Simulation summary

formula; space group; system; functional; remark; result; measured
beta-TaLi3O4; -; -; PBE0; -; theoretical Eg 6.90 eV; smallest direct gap 4.85 eV (diffuse reflectance)
tetragonal Hf7Ta; I4/mmm, tetragonal; -; rev-vdW-DF2; doubtful: it includes the strain energy of another functional's geometry; formation energy from the elements 0.16 eV/atom; -
tetragonal PtCo3Fe4; I4/mmm, tetragonal; -; PBEsol; -; formation energy from the elements -0.02 eV/atom; -
Y4PSe2Te; P2/m; -; TPSS; -; formation energy from the elements -1.78 eV/atom; -
cubic CuW2Ta; Fm-3m, cubic; -; HSE06; -; mean carrier speed at the Fermi energy 2.960 10⁵ m/s; -
tetragonal MnLaGe; P4/nmm, tetragonal; -; WC; -; "electronic density of states near the Fermi level (within about 0.2 eV) 0.813 states/eV per atom; spin polarization near the Fermi level -71.45 %; highest spin magnetic moment among all atomic sites 1.936 μ_B"; ordered moment 2.41 μB (for Mn, 280 K, neutron powder diffraction)
fcc Fe; Fm-3m, cubic; -; EAM (force field); -; mean atomic volume 11.9 Å3/atom; volume 11.89 Å³/atom (diffraction)
orthorhombic Au2BaP4; Fddd, orthorhombic; under an applied pressure of 2 GPa; r2SCAN; -; mean atomic volume 22.2 Å3/atom; Au2BaP4 (Fddd) at ambient pressure: volume 22.54 Å³/atom (293 K, diffraction)
tetragonal Al5Pt2Nb; I4/mmm, tetragonal; -; HSE06; -; "electronic density of states near the Fermi level (within about 0.2 eV) 0.360 states/eV per atom; isotropic shear modulus μ (Hill approximation) 70.18 GPa; modulus of elasticity (Hill average) 181.0 GPa; C11 229.2 GPa; C12 76.41 GPa; C13 111.0 GPa"; -
tetragonal HgBaSb2; P4/nmm, tetragonal; -; MACE-MPA-0 (machine-learned potential); doubtful: it relaxed to a cell whose proportions differ from the given one's by over 8%; lowest zone-centre optic mode frequency (negative when imaginary) -103.6 cm-1; -
rhombohedral Zn3Be2S5; R3m, rhombohedral; using the Be2Zn3Se5 cell parameters; mTASK; -; electron effective mass m* 0.32 m0; -
orthorhombic In3Sc2Hf3; Immm, orthorhombic; -; PBEsol; -; formation energy from the elements -0.24 eV/atom; -